Computed values

PBEsol predicts that ZnBiAsSe in #160 has a lowest ω_opt(Γ) (< 0 if imaginary) of 27.88 1/cm.

HSE06 gives Zr2InN in P63/mmc (-0.75% biaxial strain in the (0001) plane) a lowest ω_opt(Γ) (< 0 if imaginary) of 66.39 1/cm.

r²SCAN predicts that FePt2Ni in P4/mmm (+0.5% biaxial strain in the (001) plane) has a lowest ω_opt(Γ) (< 0 if imaginary) of 102.3 1/cm.

PBEsol gives 15R-SiC in R3m (at 20 GPa) a lowest ω_opt(Γ) (< 0 if imaginary) of 160.8 1/cm, a mean clamped-ion dielectric constant of 7.016, an isotropically averaged refractive index n(λ → ∞) of 2.649 and a signed birefringence (nε − nω) of 0.055. Experiment gives SiC (15-layer polytype, R3m) a size of the birefringence of 0.0474 (doped, at 584 nm, interference fringes in a prism). Experiment gives SiC (15R, R3m) at ambient pressure an electronic permittivity of 6.52 (in the basal plane, 300 K) and a refractive index of 2.65 (in the basal plane).

r²SCAN gives CdAl4As4S in R3m a lowest ω_opt(Γ) (< 0 if imaginary) of 41.70 1/cm, an average lattice thermal conductivity at room temperature of 19.69 W m⁻¹ K⁻¹, a κ_lat ⊥ c at room temperature of 25.65 W m⁻¹ K⁻¹ and an average lattice thermal conductivity of the isotopically pure crystal at room temperature of 19.94 W m⁻¹ K⁻¹.

PBEsol gives ZrTi2Mo in #123 a lowest ω_opt(Γ) (< 0 if imaginary) of 87.91 1/cm.

MACE-MPA-0 (machine-learned potential) gives La3As2Sb in #164 a lowest ω_opt(Γ) (< 0 if imaginary) of 73.70 1/cm.

r²SCAN predicts that HfSnO4 in I-4m2 (+0.8% biaxial strain in the (110) plane) has a lowest ω_opt(Γ) (< 0 if imaginary) of 130.8 1/cm, an average lattice thermal conductivity at room temperature of 21.30 W m⁻¹ K⁻¹, a κ_lat ⊥ c at room temperature of 25.75 W m⁻¹ K⁻¹, a c-axis lattice thermal conductivity at room temperature of 12.42 W m⁻¹ K⁻¹ and an average lattice thermal conductivity of the isotopically pure crystal at room temperature of 21.58 W m⁻¹ K⁻¹.

HSE06 gives NbB4 in #71 a lowest ω_opt(Γ) (< 0 if imaginary) of 315.1 1/cm.

HISS predicts that VSbO5 in C2/c has a lowest ω_opt(Γ) (< 0 if imaginary) of 41.84 1/cm.

PBEsol gives W3MoSi2C6 in P3m1 a lowest ω_opt(Γ) (< 0 if imaginary) of 24.88 1/cm.

r²SCAN predicts that ordered HgSi0.25Ge0.75 in #25 has a lowest ω_opt(Γ) (< 0 if imaginary) of 11.99 1/cm.

PBEsol predicts that Au3Sn in Pmmn has a lowest ω_opt(Γ) (< 0 if imaginary) of 34.09 1/cm.

r²SCAN gives Y3CuSnS7 in P63 (+2% biaxial strain in the (0001) plane) a lowest ω_opt(Γ) (< 0 if imaginary) of 52.59 1/cm, a mean clamped-ion dielectric constant of 7.026, an isotropically averaged refractive index n(λ → ∞) of 2.651 and a signed birefringence (nε − nω) of -0.015.

LDA predicts that ordered Mg0.5Zn0.5S0.75Se0.25 in #156 has a lowest ω_opt(Γ) (< 0 if imaginary) of 36.08 1/cm.

r²SCAN+D4 gives Ba2HgO2Br2 in #12 (ε = +2.4% along [001], all other strain components zero) a lowest ω_opt(Γ) (< 0 if imaginary) of 60.16 1/cm, a mean clamped-ion dielectric constant of 3.598 and an isotropically averaged refractive index n(λ → ∞) of 1.897.

PBEsol gives Ba2IrZnO6 in #225 ((001)-plane biaxial strain: +2%, cell clamped out of plane) (remark: not the ground state) a lowest ω_opt(Γ) (< 0 if imaginary) of 79.24 1/cm.

r²SCAN+D3(BJ)-ATM predicts that RbHS in P21/m (+1.5% biaxial strain in the (010) plane, other dimensions held) has a lowest ω_opt(Γ) (< 0 if imaginary) of 36.10 1/cm, a mean clamped-ion dielectric constant of 2.644 and an isotropically averaged refractive index n(λ → ∞) of 1.626.

BLYP predicts that K2CaMgAs2 in P-4m2 has a lowest ω_opt(Γ) (< 0 if imaginary) of 63.99 1/cm.

HSE06 gives SnGe3C2 in P3m1 (at 5 GPa) a lowest ω_opt(Γ) (< 0 if imaginary) of 60.08 1/cm.

PBEsol gives LiO8 in #8 a lowest ω_opt(Γ) (< 0 if imaginary) of -44.75 1/cm.

MACE-MPA-0 (machine-learned potential) gives Cd2Al2O5 in #160 a lowest ω_opt(Γ) (< 0 if imaginary) of 51.63 1/cm.

r²SCAN+D3(BJ) gives ZrPtS3Te in P3m1 (+1% biaxial strain in the (0001) plane, other dimensions held) a lowest ω_opt(Γ) (< 0 if imaginary) of 26.76 1/cm.

PET-OMat-S (machine-learned potential) gives ZnPd2Al4 in #65 a lowest ω_opt(Γ) (< 0 if imaginary) of 94.77 1/cm.